First-principles data

pyrite-type MgTe2
functional: r2SCAN
V/N: 30 Å^3/atom
lab value: volume 28.89 Å³/atom (diffraction)

Ag2HgSiSe3S [P1]
functional: r2SCAN
V/N: 25 Å^3/atom

Cu2MgIn2S5 [Cm]
functional: HSE06
V/N: 22 Å^3/atom

1T''-NbTe2
functional: rev-vdW-DF2
V/N: 26 Å^3/atom
lab value: volume 26.20 Å³/atom (diffraction)

Ti4VSiSb2 [I4/mcm]
functional: r2SCAN
V/N: 17 Å^3/atom

Heusler Co2ZnGe
functional: r2SCAN+rVV10
V/N: 11 Å^3/atom

CuZn2InSe4 [I-42m]
functional: HSE06+D3
V/N: 23 Å^3/atom

ordered Hg0.5Zn0.5Te [P-4m2]
functional: r2SCAN
V/N: 32 Å^3/atom

SrGa4O7 [C2/c]
functional: r2SCAN
V/N: 14 Å^3/atom
lab value: volume 14.11 Å³/atom (diffraction)

Cd2FeI6 [P-31m]
functional: r2SCAN+rVV10
V/N: 35 Å^3/atom

Rb3OI [P63/mmc]
functional: r2SCAN+rVV10
V/N: 34 Å^3/atom

ordered Mg0.5Cd0.5GeAs2 [I-4]
functional: r2SCAN
V/N: 25 Å^3/atom

In3AsSe6 [Pm]
functional: r2SCAN+rVV10
V/N: 25 Å^3/atom

Y5SiS4 [I4/m]
functional: r2SCAN+rVV10
V/N: 22 Å^3/atom

Cs3CdTe3 [C2/m]
functional: r2SCAN+rVV10
V/N: 44 Å^3/atom

CuGa5Te8 [P-42m]
functional: r2SCAN+rVV10
V/N: 30 Å^3/atom

GeNbTe6 [Pm]
functional: r2SCAN+D4
V/N: 29 Å^3/atom

Rh3Sn7 [Im-3m]
functional: r2SCAN
V/N: 21 Å^3/atom

Ti3Ir3Al2 [R3m]
functional: PBEsol
V/N: 14 Å^3/atom

BaRh5As3 [Cmcm]
functional: r2SCAN
V/N: 18 Å^3/atom

Na3Sn4S8 [C2/m]
functional: r2SCAN+rVV10
V/N: 23 Å^3/atom

Ba5Bi2O2 [P4/mmm]
functional: r2SCAN+rVV10
V/N: 34 Å^3/atom

Cd3BeSe4 [I-42m]
functional: r2SCAN+rVV10
V/N: 25 Å^3/atom

Hf4AlP [I422]
functional: r2SCAN+rVV10
V/N: 19 Å^3/atom

NiRhP6 [C2/m]
functional: r2SCAN
V/N: 16 Å^3/atom

CuNi3O6 [P-1]
functional: r2SCAN
V/N: 10 Å^3/atom

Ag2CO3 [P21/m]
functional: HSE06
V/N: 14 Å^3/atom
lab value: volume 12.57 Å³/atom (diffraction)

Mg3In5 [I4/mmm]
functional: r2SCAN
V/N: 24 Å^3/atom

ordered Ga0.5Al0.5P [P-4m2]
functional: HSE06
V/N: 20 Å^3/atom

Zr3Cd3O [Fd-3m]
functional: r2SCAN+rVV10
V/N: 18 Å^3/atom

YCu4Si2 [P42/mnm]
functional: r2SCAN
V/N: 14 Å^3/atom

ScGeSe3 [Cmc21]
functional: r2SCAN+rVV10
V/N: 24 Å^3/atom